First-principles data

compound, space group, system, method, volume per atom [Å^3/atom], lab value
Cd2SSe, "P4/mmm, tetragonal", -, PBE, 22.1, -
R8 germanium, "R-3, rhombohedral", -, GFN1-xTB (tight binding), 22.4, "Ge (Fd-3m): volume = 22.64 Å³/atom (298 K, diffraction)"
AlB5Sb6, "Amm2, orthorhombic", -, PET-MAD-S 1.6+D3(BJ) (machine-learned potential), 23.9, -
cubic pyrochlore scandium pyrogermanate, -, ε_biax = +0.8% in the (111) plane, rigid-ion Morse (force field), 10.5, -
HfZrVN3, "P-3m1, trigonal", -, MACE-MPA-0 (machine-learned potential), 10.9, -
AlB5P6, "Cm, monoclinic", -1.6% uniaxial deformation along [100], PBE, 13.0, -
cubic perovskite AlBiO3, -, under 2.5 GPa, PBEsol+D3, 10.5, -
PrTiO3, "R-3c, rhombohedral", ε_biax = +2% in the (0001) plane, PET-OMat-S (machine-learned potential), 12.7, -